Computed values

| Crystal | Space group | System | Method | Remark | Result | lab value |
|---|---|---|---|---|---|---|
| tin disulfide | - | 2D sheet, two monolayers in the same orientation, sulfur above sulfur | HSEsol | - | IP 7.37 eV | - |
| rhombohedral GaInO<sub>3</sub> | R3c, no. 161 | - | PBEsol | - | electron effective mass m* 0.18 mₑ | - |
| ZnSnTe<sub>2</sub> | - | 2D sheet, bilayer, parallel stacking, Te over Zn | PBE+D3(BJ) | - | bilayer binding energy 0.328 J/m2 | - |
| germanium diselenide | - | 2D sheet, two monolayers in the same orientation, selenium above selenium | LDA | - | workfunction 5.80 eV | - |
| ordered In<sub>0.5</sub>Ga<sub>0.5</sub>S<sub>0.5</sub>Se<sub>0.5</sub> | - | 2D sheet, 2L, θ = 180°, Se-over-hollow registry | PBE+D3(BJ) | - | bilayer binding energy 0.290 J/m2 | - |
| tetragonal AlScLa<sub>2</sub>O<sub>6</sub> | P4/mmm, no. 123 | (1+1) SL | r2SCAN | - | electron effective mass m* 0.62 mₑ | - |
| cubic SrTiO3 | Pm-3m | - | GLLB-SC | - | electron effective mass m* 0.74 mₑ | electron mass 1.5 mₑ (a cyclotron mass, at a low temperature, by quantum oscillations, on electron-doped single crystals) |
| hexagonal ordered Hg<sub>0.5</sub>Zn<sub>0.5</sub>Se | P6<sub>3</sub>mc, no. 186 | - | PBE+D4 | doubtful: it includes the strain energy of another functional's geometry | ΔH<sub>f</sub> -0.38 eV atom⁻¹ | - |
| trigonal ordered CsTaSe<sub>1.5</sub>S<sub>1.5</sub> | P3m1, no. 156 | (1+1) SL | PBE | doubtful: it includes the strain energy of another functional's geometry | ΔH<sub>f</sub> -1.08 eV atom⁻¹ | - |
| monoclinic SnZrS<sub>3</sub>Te | P2, no. 3 | (2+2) SL | r2SCAN | - | density ρ 3.635 g cm⁻³; mean nearest-neighbour distance 2.472 Å; a 6.208 Å; unit-cell edge length b 6.035 Å; lattice parameter c 10.60 Å; interaxial angle β in the conventional cell 93.31 ° | - |
| Bi<sub>2</sub>Se<sub>2</sub>Te | - | 2D sheet, bilayer, parallel stacking, Se over Te | PBE0@PBE | - | electron affinity 4.36 eV | - |
| monoclinic CrVW<sub>2</sub>N<sub>4</sub> | P2/m, no. 10 | (1+1) SL | PBEsol | doubtful: it includes the strain energy of another functional's geometry | ΔH<sub>f</sub> -0.70 eV atom⁻¹ | - |
| trigonal Sc<sub>2</sub>YLaO<sub>6</sub> | P-3m1, no. 164 | (1+1) SL | MACE-MPA-0 (machine-learned potential) | - | Debye temperature from elastic constants 493.1 K | - |
| cadmium chloride | - | 2D sheet, bilayer, parallel stacking, Cl over Cd | HSE06@PBE | - | theoretical electronic band gap 5.09 eV | - |
| tungsten disulfide | - | 2D sheet, two monolayers in the same orientation, sulfur above sulfur | LDA | - | IP 5.75 eV | - |
| rhombohedral ordered MoSTe<sub>0.5</sub>Se<sub>0.5</sub> | R3m, no. 160 | (1+1) SL | PBE+D3(BJ) | doubtful | static dielectric constant ε<sub>0</sub> 16.4 | - |
| La2Te2BrCl | Pmc21 | 1 + 1 superlattice | MACE-MPA-0 (machine-learned potential) | - | Debye temperature from elastic constants 222.6 K | - |
| Heusler MnCo<sub>2</sub>Sb | Fm-3m, no. 225 | - | RPBE | - | magnetization M 1.48 μB/atom | - |
| monoclinic GaSbSe<sub>3</sub> | Cc, no. 9 | - | RPBE | - | hole eff. mass (directional harmonic avg.) 1.226 mₑ | - |
| Al2SbAs | P-4m2 | 3 + 3 superlattice | PBE | - | density ρ 3.890 g cm⁻³; mean nearest-neighbour distance 2.580 Å; a 4.236 Å; lattice parameter c 17.89 Å; mean separation ⟨d⟩ between arsenic and its 4 closest neighbors 2.523 Å; mean separation ⟨d⟩ between antimony and its 4 closest neighbors 2.660 Å | - |
| orthorhombic ordered TaSi<sub>0.5</sub>Ge<sub>0.5</sub> | Pmm2, no. 25 | - | PBE | - | density ρ 11.56 g cm⁻³; mean nearest-neighbour distance 2.694 Å; a 2.963 Å; unit-cell edge length b 4.069 Å; lattice parameter c 5.511 Å; mean separation ⟨d⟩ between tantalum and its 6 closest neighbors 2.701 Å | - |
| monoclinic ordered GeS<sub>0.5</sub>Te<sub>0.25</sub>Se<sub>0.25</sub> | Pm, no. 6 | (1+1) SL | r2SCAN | doubtful: it includes the strain energy of another functional's geometry | ΔH<sub>f</sub> -0.14 eV atom⁻¹ | - |
| TaNbAsP | Pm | 2 + 2 superlattice | PBE | - | ΔH<sub>f</sub> -0.80 eV atom⁻¹ | - |
| rhombohedral ordered NbSTe<sub>0.5</sub>Se<sub>0.5</sub> | R3m, no. 160 | (1+1) SL | LDA | - | average DOS within approximately ±0.4 eV of the Fermi level 0.754 states/eV per atom | - |